Simulation summary

formula  symmetry  system  method  remark  calculated band gap [eV]  experiment
CaAl2Te4  P4/nbm  ε_biax = -0.5% in the (001) plane  HSE  -  1.98  -
PbGeO4  P-42_1m  -  WC  doubtful: the gap is so narrow that the bands may be crossed or inverted  0.07  -
MoBr3  C2/m  at the lattice parameters of MoCl3  vdW-DF-cx  -  0.66  -
K3InBr4  I4/mmm  -  GW (G0W0 from PBEsol)  -  3.80  -
Na2LaBiTe3S  Pm  -  DD-r2SCANH  -  2.43  -
GdGaAl3  I4mm  -  HSE03  -  0.00  -
PbB2HfS6  R-3  -  HSE  -  2.18  -
ordered In0.6Ga0.4P  Imm2  -  r2SCANh  -  1.83  -
NaGaIn2Cl6  R-3  -  evGW@r2SCAN  -  5.27  -
cubic CsCdCl3  -  -  MN12-SX  -  3.42  CsCdCl3 (P63/mmc): optical gap 4.75 eV (optical absorption)
Pt2CuAl  Cmmm  -  HSE  -  0.00  -
MoP2  Cmc2_1  ε_biax = -1% in the (100) plane  HSE  -  0.00  unstrained MoP2 (orthorhombic Cmc21): band gap 0 eV (metallic, no gap)
GaAl2NP2  P3m1  ε_biax = -1% in the (0001) plane  HSE  doubtful: the cell may not be fully relaxed  0.81  -
Sr2Sn4Sb3As  Cm  -  HSE  -  0.24  -
Pb2CdS3  Immm  ε_biax = +1.5% in the (001) plane  DD-RSH-CAM  -  1.17  -
TiRuW2N4  Amm2  -  r²SCAN  -  0.00  -
Ti3Ru  Immm  -  GGA-PBEsol  -  0.00  -
Gd2La2ON3  Pm  -  GGA-PBEsol  -  0.00  -
kesterite Cu2ZnSnSe4  -  ε_biax = +0.5% in the (100) plane  HSE  -  0.90  unstrained Cu2ZnSnSe4 (tetragonal, I-4): band gap 1.0 eV
CaNi3Zn2  P6/mmm  -  HSE  -  0.00  -
LuZr2N3  I4/mmm  -  r2SCAN+SOC  -  0.00  -
cubic CeO2  -  -  r²SCAN  -  2.16  band gap 3.2 eV (approximate value)
ZrVI6  P-31m  -  r2SCAN+D3(BJ)  not the ground state  0.70  -
Li2ZnBr2Cl2  Cmm2  -  DD-r2SCANH+SOC  -  7.13  -